{"compound": "MoTe2", "space_group": "P21/m, no. 11", "system": "+1.12% shear strain between [001] and [010]", "method": "r2SCAN+D3(BJ)", "density of states within about 0.4 eV of the Fermi energy [states/eV per atom]": 0.302, "strain energy [meV atom⁻¹]": 0.247, "shear stress [GPa]": 0.280}
{"compound": "ordered Ta0.5Nb0.5W3", "space_group": "Cmmm, no. 65", "method": "PET-OMAD-S (machine-learned potential)", "S-wave velocity of the polycrystalline material [km/s]": 2.367, "Debye temperature from elastic constants [K]": 313.1}
{"compound": "Ir2Co8Ni", "space_group": "C2/m", "method": "DFT-PBEsol", "atomic volume [Å^3/atom]": 11.1}
{"compound": "CdPb4Se5", "space_group": "I4/mmm, no. 139", "method": "DFT-PBEsol", "ΔEf [eV per atom]": -0.51}
{"compound": "ordered InP0.5As0.5", "space_group": "P4/mmm, no. 123", "method": "vdW-DF3-opt2", "density of states within about 0.2 eV of the Fermi energy [states/eV per atom]": 0.549, "mean magnitude of the group velocity on the Fermi surface [10⁵ m/s]": 6.697}
{"compound": "Ba2UMnO6", "space_group": "Fm-3m, no. 225", "method": "SOGGA11", "maximum site-projected spin moment [μB]": 4.408}
{"compound": "CmPt2", "space_group": "Fd-3m, no. 227", "system": "at 3 GPa", "method": "DFT-PBEsol", "total magnetic moment per atom [μ_B/atom]": 2.31}
{"compound": "NaBaVF6", "space_group": "P312, no. 149", "system": "+1% biaxial strain in the (0001) plane, other dimensions held", "method": "DFT-PBEsol", "total magnetic moment per atom [μ_B/atom]": 0.22}
{"compound": "Mg2Ta2O7", "space_group": "C2/m", "system": "-0.5% uniaxial strain along [100]", "method": "HSE06+BSE", "exciton binding energy (lowest direct state) [eV]": 1.168, "energy of the first bright exciton [eV]": 4.404, "strong-absorption edge at α = 10 × 10⁴ cm⁻¹ [eV]": 4.540, "589 nm reflectivity [%]": 10.80, "optical constant n at 589 nm": 1.979}
{"compound": "HfVSeTe3", "space_group": "Pm, no. 6", "system": "on the lattice of HfNbSeTe3", "method": "r2SCAN+rVV10", "average nearest-neighbor distance ⟨dNN⟩ [angstrom]": 2.686, "avg. NN distance at the V site (6 neighbors) [angstrom]": 2.731}
{"compound": "VHfTaS6", "space_group": "R3, no. 146", "method": "r2SCAN+D3(BJ)", "computed bandgap energy [eV]": 0.00}
{"compound": "ordered Hf0.5Zr0.5NbGa", "space_group": "P4/nmm, no. 129", "method": "DFT (LDA)", "density of states within about 0.4 eV of the Fermi energy [states/eV per atom]": 0.776}
{"compound": "Hf2WTiO8", "space_group": "C222, no. 21", "method": "hybrid DFT (HSE06)", "total magnetic moment per atom [μ_B/atom]": 0.17}
{"compound": "Ni5Si", "space_group": "Pmmn, no. 59", "system": "spins alternating (100) planes", "method": "DFT-PBEsol", "total magnetic moment per atom [μ_B/atom]": 0.00}
{"compound": "Li3N", "space_group": "P6/mmm", "system": "-1% biaxial strain in the (0001) plane", "measured": "unstrained Li3N (P6/mmm): volume = 11.36 Å³/atom (diffraction)", "method": "r2SCAN+D4", "atomic volume [Å^3/atom]": 10.6}
{"compound": "TaMoRuCo5", "space_group": "Pmm2", "method": "SevenNet-0 (machine-learned potential)", "lowest zone-center optical phonon frequency (negative if imaginary) [cm⁻¹]": 68.78}
{"compound": "Kr", "space_group": "Im-3m, no. 229", "measured": "Kr (solid): band gap = 11.6 eV (direct)", "method": "GW (G0W0 from HSE06)", "computed bandgap energy [eV]": 11.80}
{"compound": "LiIn3P2Te2", "space_group": "P-4m2", "method": "N12", "atomic volume [Å^3/atom]": 28.3}
{"compound": "SnTa2Te5Se", "space_group": "Cm", "method": "optB86b-vdW", "remark": "doubtful: it includes the strain energy of another functional's geometry", "ΔEf [eV per atom]": -0.30}
{"compound": "ordered Cd0.2Mg0.8O", "space_group": "I4/mmm, no. 139", "method": "DFT-PBEsol", "ΔEf [eV per atom]": -2.40}
{"compound": "Cu2Ag7", "space_group": "P-31m, no. 162", "system": "at 6 GPa", "method": "MACE-MPA-0 (machine-learned potential)", "atomic volume [Å^3/atom]": 15.9}
{"compound": "C16H12N8O2", "space_group": "P-1", "method": "rVV10", "harmonic mean of the directional hole effective masses [mₑ]": 2.682}
{"compound": "Pt3Tl7", "space_group": "Im-3m, no. 229", "system": "on the lattice of Pt3In7", "method": "DFT (r2SCAN)", "remark": "doubtful", "density of states within about 0.4 eV of the Fermi energy [states/eV per atom]": 0.281}
{"compound": "MgBi2O6", "space_group": "P-421m, no. 113", "method": "DFT-PBEsol", "second-order elastic constant C44 [GPa]": 46.70, "Hill-averaged Poisson ratio": 0.315}
{"compound": "Pd5Cd", "space_group": "C2/m, no. 12", "method": "hybrid DFT (HSE06)", "ΔEf [eV per atom]": -0.27}
{"compound": "Sn3Pb3STe5", "space_group": "Cm, no. 8", "system": "-0.8% biaxial strain in the (001) plane", "method": "hybrid DFT (HSE06)", "maximum distance from Sn to its first-shell neighbors [angstrom]": 3.660, "εzz (z normal to the (001) plane) [%]": 0.455}
{"compound": "W5Si3", "space_group": "I4/mcm, no. 140", "method": "optB88-vdW", "density of states within about 0.4 eV of the Fermi energy [states/eV per atom]": 0.568}
{"compound": "CH7N7O4", "space_group": "Pc, no. 7", "system": "at 1 GPa", "measured": "CH7N7O4 (Pc) at ambient pressure: volume = 9.59 Å³/atom (293 K, diffraction)", "method": "r2SCAN+D3(BJ)", "atomic volume [Å^3/atom]": 8.5}
{"compound": "InGaS2", "space_group": "P3m1", "method": "PBEsol+D3(BJ)", "computed minimum direct band gap [eV]": 1.034}
{"compound": "CrAg3S4", "space_group": "P-43m", "method": "DFT-PBEsol", "ΔEf [eV per atom]": -0.19}
{"compound": "TaW6Mo", "space_group": "P4/mmm", "method": "PBEsol+DMFT", "long-time d-shell moment in the paramagnet (maximum over sites) [μB]": 0.046, "largest instantaneous d-electron local moment [μB]": 1.711, "m*/m_band": 1.011}
{"compound": "Na2SiAsP", "space_group": "Ima2, no. 46", "method": "hybrid DFT (HSE06)", "ρ [g/cm3]": 2.600, "average nearest-neighbor distance ⟨dNN⟩ [angstrom]": 2.541, "lattice parameter a [angstrom]": 6.132, "unit cell dimension b [angstrom]": 11.46, "unit-cell parameter c [angstrom]": 6.541, "avg. NN distance at the Na site (10 neighbors) [angstrom]": 3.276}